Calculated properties

* AlBN2 [Cm]: PET-OMAD-S (machine-learned potential) bulk modulus 255 GPa
* Ge3Si [P3m1], -1.5% biaxial strain in the (0001) plane: GFN1-xTB (tight binding) energy relative to the unstrained cell 5.398 meV/atom, mean in-plane stress, positive in tension -2.489 GPa
* wurtzite BP: HSE06 calculated band gap 1.70 eV; vs lab value: BP (F-43m): band gap 2.0 eV (298 K)
* 3R-CaSi2 [R-3m]: r2SCAN volume 22.4 Å³/atom; vs lab value: CaSi2 (P-3m1): volume 22.25 Å³/atom (diffraction)
* PbBe2P2 [P-3m1]: LAK volume 17.6 Å³/atom
* ZnSiN2 [P3m1], +2% biaxial strain in the (10-10) plane: GW (G0W0@PBE) calculated smallest direct gap 1.796 eV
* rocksalt LiI: PBEsol highest zone-centre vibration of the computed cell 172.7 cm⁻¹, Poisson's ratio (Hill average) 0.228, longitudinal speed of sound in a polycrystal 3.140 km/s, transverse speed of sound in a polycrystal 1.863 km/s, elastic Debye temperature 208.1 K; vs lab value: Poisson's ratio 0.264 (single crystal, 300 K), longitudinal speed of sound 2.844 km/s (NaCl structure, polycrystal, derived from elastic constants and density, VRH average), transverse speed of sound 1.608 km/s (isotropic speed), Debye temperature 177 K (NaCl structure, 298 K, from elastic constants, from room-temperature elastic constants)
* AuCuGe2 [P-3m1]: PBEsol volume 17.0 Å³/atom